{"compound": "Al3Ni5", "space_group": "Im-3m", "method": "r2SCAN+rVV10", "formation energy from the elements [eV atom⁻¹]": -0.52}
{"compound": "MoP2", "space_group": "Cmc21", "system": "+2% biaxial strain in the (100) plane", "method": "r2SCAN+rVV10", "density of states within about 0.2 eV of the Fermi energy [states/eV per atom]": 0.150, "E(ε) − E(0) [meV atom⁻¹]": 14.46, "direction-averaged in-plane stress σ_ip (positive for tension) [GPa]": 7.706}
{"compound": "ordered NiGeS0.5Te1.5", "space_group": "R3m", "method": "PBEsol+DMFT", "largest local d moment surviving at long times in the paramagnet [Bohr magnetons]": 0.080, "largest instantaneous d-electron local moment [Bohr magnetons]": 1.016, "quasiparticle mass enhancement 1/Z": 1.121}
{"compound": "HgCa3F8", "space_group": "Pm-3m", "method": "DFT-PBEsol", "polycrystalline P-wave velocity [km s⁻¹]": 5.301, "polycrystalline transverse sound velocity [km s⁻¹]": 2.658, "Debye characteristic temperature from elastic data [K]": 372.4}
{"compound": "Si3Ge2Sn", "space_group": "I-4m2", "system": "-1.2% uniaxial strain along [001]", "method": "hybrid DFT (HSE06)", "calculated energy band gap [eV]": 0.70}
{"compound": "Pb3Sn3Se2Te4", "space_group": "C2/m", "system": "+3% biaxial strain in the (010) plane", "method": "DFT (r2SCAN)", "remark": "without LO-TO splitting", "highest Γ-point phonon frequency [1/cm]": 138}
{"compound": "chalcopyrite GaCuSe2", "space_group": "I-42d", "system": "-0.8% uniaxial strain along [100]", "method": "DFT-PBEsol", "remark": "without LO-TO splitting", "highest Γ-point phonon frequency [1/cm]": 245, "experiment": "unstrained GaCuSe2 (chalcopyrite, I-42d): highest zone-centre phonon = 273 cm⁻¹ (single crystal, E mode, Raman)"}
{"compound": "AgPdZr4", "space_group": "Cmmm", "method": "DFT (r2SCAN)", "theoretical density [g cm⁻³]": 7.759, "mean NN distance [Å]": 2.964, "a-axis length [Å]": 4.592, "b lattice parameter [Å]": 11.73, "lattice parameter c [Å]": 4.602, "⟨d⟩ from the Ag site to its 12 NNs [Å]": 3.061}
{"compound": "YTeF", "space_group": "R-3m", "method": "WC", "calculated direct gap E_g,dir [eV]": 0.917}
{"compound": "AuRhCo2Ba2B4", "space_group": "C222", "method": "DFT (r2SCAN)", "lowest ω_opt(Γ) (< 0 if imaginary) [1/cm]": 83.46}
{"compound": "CoNbTi4", "space_group": "P4/mmm", "method": "hybrid DFT (HSE06)", "magnetic moment [Bohr magnetons per atom]": 0.19}
{"compound": "Zr4Hf3TiGe4", "space_group": "I-42m", "method": "DFT-PBEsol", "lowest ω_opt(Γ) (< 0 if imaginary) [1/cm]": 68.25}
{"compound": "ordered Sn0.5Ge0.5O2", "space_group": "P21212", "method": "hybrid DFT (HSE06)", "calculated direct gap E_g,dir [eV]": 3.363}
{"compound": "GaMnGe", "space_group": "P4/nmm", "method": "DFT (r2SCAN)", "volume per atom [A^3/atom]": 15.8}
{"compound": "1T-PdS2", "space_group": "P-3m1", "method": "TPSS", "density of states within about 0.2 eV of the Fermi energy [states/eV per atom]": 0.303, "average electron speed at the Fermi level [10⁵ m/s]": 3.876}
{"compound": "ordered Hf0.5Zr0.5TiAs", "space_group": "I4mm", "method": "hybrid DFT (HSE06)", "formation energy from the elements [eV atom⁻¹]": -1.09}
{"compound": "ZrSiC2", "space_group": "P3m1", "system": "-2.4% biaxial strain in the (0001) plane", "method": "GW (G₀W₀@r2SCAN)", "calculated energy band gap [eV]": 0.72}
{"compound": "Zn4Mg2S2TeSe3", "space_group": "C2", "method": "DFT (LDA)", "reciprocal of the direction-averaged inverse hole effective mass [m₀]": 0.340, "ΔH_mix relative to MgZn2SSe2 (Imm2) and MgZn2STe2 (Imm2) [meV atom⁻¹]": -0.021}
{"compound": "Al2MgGeN4", "space_group": "Pm", "method": "rSCAN", "volume per atom [A^3/atom]": 11.1}
{"compound": "Bi3AuNi", "space_group": "P21/m", "system": "+2.25% shear strain between [010] and [001]", "method": "DFT (r2SCAN)", "remark": "without LO-TO splitting", "highest Γ-point phonon frequency [1/cm]": 204}
{"compound": "AuLaF6", "space_group": "Fm-3m", "method": "DFT-PBEsol", "formation energy from the elements [eV atom⁻¹]": -2.36}
{"compound": "AuAgRhSc", "space_group": "Pmmm", "method": "DFT-PBEsol", "lowest ω_opt(Γ) (< 0 if imaginary) [1/cm]": 112.2, "λ_e-ph": 0.076, "300 K electron mean free path [nm]": 46.73}
{"compound": "ScGe2SbSe4S", "space_group": "Cm", "method": "DFT (LDA)", "remark": "doubtful: it includes the strain energy of another functional's geometry", "formation energy from the elements [eV atom⁻¹]": -0.62}
{"compound": "AcRhH6", "space_group": "R-3m", "system": "-3% biaxial strain in the (0001) plane, other dimensions held", "method": "DFT-PBEsol", "E(ε) − E(0) [meV atom⁻¹]": 10.16, "direction-averaged in-plane stress σ_ip (positive for tension) [GPa]": -6.023}
{"compound": "CoRhYP2", "space_group": "I-4m2", "system": "on the lattice of CaRhCoP2", "method": "DFT-PBEsol", "remark": "without LO-TO splitting", "highest Γ-point phonon frequency [1/cm]": 396}
{"compound": "ordered YTe0.5S0.5", "space_group": "R3m", "method": "HISS", "calculated energy band gap [eV]": 0.00}
{"compound": "Ba2SH2", "space_group": "P-3m1", "system": "at 4.5 GPa", "method": "DFT (r2SCAN)", "remark": "without LO-TO splitting", "highest Γ-point phonon frequency [1/cm]": 838}
{"compound": "AgCuYCa", "space_group": "F-43m", "method": "hybrid DFT (HSE06)", "remark": "without LO-TO splitting", "highest Γ-point phonon frequency [1/cm]": 198}
{"compound": "Sn4Au3", "space_group": "C2/m", "method": "DFT (r2SCAN)", "lowest ω_opt(Γ) (< 0 if imaginary) [1/cm]": 25.74}
{"compound": "ordered InSb0.5As0.5", "space_group": "P3m1", "method": "hybrid DFT (HSE06)", "calculated energy band gap [eV]": 0.00, "experiment": "InSb0.5As0.5 (alloy, zinc blende, F-43m): band gap = 0.11 eV (film, 5 K, magneto-infrared transmission)"}
{"compound": "Pt2TaS3Te3", "space_group": "Cm", "method": "r2SCAN+D3(BJ)+SOC", "remark": "doubtful: it includes the strain energy of another functional's geometry", "formation energy from the elements [eV atom⁻¹]": -0.51}
{"compound": "Ga6SbAs5", "space_group": "Cm", "method": "DFT (r2SCAN)", "theoretical density [g cm⁻³]": 5.269, "mean NN distance [Å]": 2.472, "a-axis length [Å]": 7.043, "b lattice parameter [Å]": 12.20, "lattice parameter c [Å]": 7.106, "conventional-cell β [deg]": 109.2}